Computed values

With HSE06@PBE, we obtain for a (110)-oriented chalcopyrite GaP0.5As0.5 surface (No. 122) (9.8 Å thick film) an IP of 5.5 eV. Calculations on the (11-20) surface of SnSi5 (P3m1) (8.0 Å film, hydrogen-capped) with DFT-PBEsol yield an IP of 4.7 eV. With DFT-PBE, we obtain for a (11-20)-oriented AuInTe2 surface (No. 156) (9.3 Å thick film) an IP of 5.1 eV. Calculations on the (110) surface of rock-salt CaSe (Fm-3m) (8.4 Å film) with hybrid DFT (HSE06) yield an IP of 5.1 eV. Calculations on a (10-10)-oriented 2H-silicon carbide surface (hydrogen-terminated film, 8.0 Å thick) with DFT-PBE yield an IP of 5.0 eV. With DFT (LDA), we obtain for a (11-20)-oriented ordered Si0.5Ge0.25Sn0.25 surface (No. 156) (hydrogen-terminated film, 4.1 Å thick) an IP of 5.5 eV. Calculations on a 2D sheet of claudetite (arsenic trioxide) (2 layers thick) with r²SCAN+rVV10 yield an IP of 6.3 eV. With DFT (LDA), we obtain for a sheet of ZrS2 (P63mc) (3 layers) (remark: doubtful) an IP of 6.4 eV. In experiments on ZrS2 (P-3m1), the ionisation energy is 6.9 eV (single crystal, (001) face, photoemission threshold). Calculations on a (11-20)-oriented rhombohedral lanthanum oxyfluoride surface (4.0 Å thick film) with DFT-PBEsol yield an IP of 5.0 eV. With PBE0@PBE, we obtain for a (110)-oriented film of cesium chloride (roughly 8 Å in thickness, outermost Cs sites occupied by Tl) an IP of 7.3 eV. With PBE0@PBE, we obtain for a 2D sheet of ordered SnS0.5Se1.5 (No. 6) (2 layers thick) (remark: doubtful) an IP of 6.9 eV. Calculations on a 2D sheet of trigonal antimony triiodide (2 layers thick) with HSE06@PBE yield an IP of 6.4 eV.